Calculated properties

HSE06@PBE run on hexagonal Ga₂SeS [No. 186], -0.5% biaxial strain in the (0001) plane finished: calculated energy gap = 2.10 eV
r2SCAN+rVV10 run on CdSnTe2 [P4mm] finished: DOS near EF (about ±0.2 eV) = 0.269 states/eV per atom, Fermi-surface average of vF = 5.355 10⁵ m/s
DFT (PBEsol) run on tetragonal Nb₅Te₄ [No. 87] finished: DOS near EF (about ±0.2 eV) = 0.599 states/eV per atom
MACE-MPA-0 (machine-learned potential) run on hexagonal Ga₂SbBN₄ [No. 187] (remark: doubtful: it includes the strain energy of another functional's geometry) finished: formation energy = 0.77 eV/atom
DFT (PBEsol) run on orthorhombic WNbTa₂O₈ [No. 44] finished: calculated energy gap = 0.00 eV
rev-vdW-DF2 run on rhombohedral potassium metaarsenite [No. 166] finished: me* = 0.37 m0
AM05 run on hcp cadmium metal, +2% biaxial strain in the (0001) plane finished: volume = 21.3 A^3/atom; vs measured: unstrained Cd (P63/mmc): volume = 21.59 Å³/atom (diffraction)
DFT (PBE) run on trigonal CuAuCo [No. 156] finished: volume = 14.0 A^3/atom
DFT (PBEsol) run on Mn2OS [P21/m] finished: largest local magnetic moment (spin contribution) = 3.960 μB
DFT (PBEsol) run on trigonal AlGa₅In₂P₈ [No. 156], +3% uniaxial strain along [1-100], other dimensions held finished: nearest-neighbor distance averaged over all atoms = 2.401 Å, min. P–1NN distance = 2.365 Å, largest P–ligand distance in the first coordination shell = 2.556 Å
MACE-MPA-0 (machine-learned potential) run on rhombohedral Nb₂Si₃C₅ [No. 160] finished: B0 = 186 GPa
r2SCAN meta-GGA run on tetragonal Al₈Pd₄Th [No. 139] finished: volume = 16.4 A^3/atom
DFT (PBE) run on Ba2PbSnO6 [Fm-3m] finished: calculated density = 7.415 g cm⁻³, nearest-neighbor distance averaged over all atoms = 2.283 Å, unit cell dimension a = 8.545 Å, average nearest-neighbor distance at the 6-coordinate Pb site = 2.187 Å
PBE+U run on monoclinic Ga₂Cr₂CaO₇ [No. 15] finished: unit cell dimension a = 13.52 Å, unit-cell parameter b = 9.143 Å, unit-cell edge length c = 5.751 Å, β (conventional cell) = 102.7 °
DFT (PBEsol) run on orthorhombic SnGe₃O₈ [No. 71], +1.6% uniaxial strain along [010] finished: hole eff. mass (directional harmonic avg.) = 1.334 m0, strain energy = 2.611 meV atom⁻¹, uniaxial stress (tension positive) = 5.536 GPa
HSE06 hybrid DFT run on tetragonal LaNaSbI [No. 123] finished: calculated energy gap = 0.34 eV